Within vdW-DF-cx, Ti2VAu (P42/mmc) is found to have a N(E) within ~0.4 eV of EF of 1.038 states/eV per atom.
The (100) face of SrZnOTe (Cmc21) (6.4 Å film) was studied in r²SCAN, where its calculated electronic band gap equals 2.66 eV.
Mn2Fe2Pt4Ni5 (Cm) was studied in SOGGA (remark: doubtful: it includes the strain energy of another functional's geometry), where its ΔHf equals -0.11 eV/atom.
Within r2SCAN+D3(BJ)-ATM, the (110) face of Pd5Ag4Zn (P4/mmm) (4.0 Å film) is found to have a work function φ of 4.75 eV.
Ba2Ta5Nb3O12 (Fmmm) was studied in optB86b-vdW, where its N(E) within ~0.4 eV of EF equals 0.229 states/eV per atom.
A neutral Ga-on-Mg antisite defect (Ga_Mg) in Ba2Mg2Ga (C2/c) (40-atom cell, from the pure elements) was studied in r²SCAN, where its formation energy E_f equals -0.69 eV.
A (001) film of NiGaO3 (about 9 Å thick ({0001} on the underlying hexagonal axes)) was studied in r²SCAN, where its ionisation energy equals 5.80 eV.
A substitutional Ta impurity (Ta_Nb) (16-fold site) in niobium (Nb) (P63/mmc) (1 in 36) was studied in SevenNet-l3i5 (machine-learned potential), where its substitution energy E_sub equals 0.15 eV.
Within PBEsol, a neutral O interstitial in ScPt7 (Fm-3m) (32-atom cell) is found to have a N(E) within ~0.4 eV of EF of 0.894 states/eV per atom.
Within HSE06, ZnInAlO4 (Cmcm) is found to have a calculated widest DOS gap near the Fermi level EF of 3.361 eV and a calculated HOMO-LUMO energy gap ΔEHL of 3.361 eV.
The (010) face of Ti2Ni2GeSi (Pmc21) (7.0 Å film) was studied in r²SCAN, where its average nearest-neighbor distance equals 2.391 Å, its extent of the slab's atomic coordinates along the surface normal equals 5.654 Å and its shortest interatomic distance equals 2.257 Å.
O substituting for S in Cu2ZnSnS4 (I-42m) (1 in 16) was studied in PBEsol, where its calculated HOMO-LUMO energy gap ΔEHL equals 0.022 eV.
Within DD-r2SCANH, Se substituting for O (Se_O) (4-fold site) in M'-type yttrium tantalate (3.12% Se) is found to have a calculated widest DOS gap near the Fermi level EF of 5.502 eV and a calculated HOMO-LUMO energy gap ΔEHL of 5.502 eV. In the lab, YTaO4 (P2/c) shows an optical gap of 5.1 eV (at an unstated temperature, from absorption and luminescence, on a powder).
The (100) face of SrMnRhGe2 (I-4m2) (8.2 Å film) was studied in PBEsol, where its work function φ equals 3.70 eV.
Within AM05, neutral interstitial S (S_i) in CdZnS2 (F-43m) (32-atom cell, from the pure elements) (remark: doubtful: it includes the strain energy of another functional's geometry) is found to have a formation energy E_f of 1.59 eV.
A (110)-oriented film of Cs2NaScH6 (about 9 Å thick, with I for the outermost H) was studied in r²SCAN, where its N(E) within ~0.2 eV of EF equals 0.392 states/eV per atom.